Fr₃LuF₆ in I4/m, tetragonal by r²SCANh => computed largest spacing between adjacent energy levels near the Fermi level 6.667 eV, computed energy gap between occupied and unoccupied states 6.667 eV
ScSbO₄ in I4₁md, tetragonal, neutral Sb vacancy, 24-atom cell by MS-B86bl => computed largest spacing between adjacent energy levels near the Fermi level 0.940 eV, computed energy gap between occupied and unoccupied states 0.233 eV
Sc3In3Ga2N8 in C2/m, neutral In vacancy (site 2 of 2), 48-atom cell by HSE => computed largest spacing between adjacent energy levels near the Fermi level 1.788 eV, computed energy gap between occupied and unoccupied states 0.000 eV, net spin magnetic moment per cell 3 μB, largest local magnetic moment (spin contribution) 0.498 μB
orthorhombic magnesium metasilicate perovskite, Si-site Sn, 25% Sn by evGW0@r²SCAN => computed largest spacing between adjacent energy levels near the Fermi level 7.391 eV, computed energy gap between occupied and unoccupied states 7.391 eV [experiment: undoped MgSiO3 (enstatite, Pbca): band gap 8.8 eV (300 K, normal-incidence specular reflectance)]
beta-bismuth orthotantalate by RS-DDH+SOC => computed largest spacing between adjacent energy levels near the Fermi level 4.117 eV, computed energy gap between occupied and unoccupied states 4.117 eV [experiment: band gap 2.77 eV (powder, UV-visible diffuse reflectance)]
K₃BP₂ in C2/c, monoclinic by HSE => computed largest spacing between adjacent energy levels near the Fermi level 2.353 eV, computed energy gap between occupied and unoccupied states 2.353 eV
Ba₂LuBiO₆ in R3̄, rhombohedral, Bi-site Zr, 1 in 4 by HSE => computed largest spacing between adjacent energy levels near the Fermi level 2.874 eV, computed energy gap between occupied and unoccupied states 0.000 eV, net spin magnetic moment per cell 1 μB, largest local magnetic moment (spin contribution) 0.140 μB
chalcopyrite lithium aluminum ditelluride by HSE => computed largest spacing between adjacent energy levels near the Fermi level 3.162 eV, computed energy gap between occupied and unoccupied states 3.162 eV
Fr₂MnCl₄ in I4/mmm, tetragonal, neutral Mn vacancy, 28-atom cell by LC-ωPBE (remark: doubtful) => computed largest spacing between adjacent energy levels near the Fermi level 6.515 eV
wurtzite-stannite Li₂CdGeS₄, neutral Cd vacancy, 32-atom cell by DFT-LDA => computed largest spacing between adjacent energy levels near the Fermi level 1.722 eV, computed energy gap between occupied and unoccupied states 0.208 eV [experiment: undoped Li2CdGeS4 (Pmn21): band gap 3.1 eV (powder, diffuse reflectance)]
strontium tin oxide in Imma, orthorhombic, Sr-site Ba, 25% Ba by DD-RSH-CAM => computed largest spacing between adjacent energy levels near the Fermi level 4.396 eV, computed energy gap between occupied and unoccupied states 4.396 eV [experiment: undoped SrSnO3 (Pnma): band gap 3.9 eV (powder, 295 K, UV-Vis-NIR reflectance)]
Pb₂CdTe₃ in P3̄m1, trigonal, neutral Cd vacancy, 24-atom cell by HSE => computed largest spacing between adjacent energy levels near the Fermi level 0.429 eV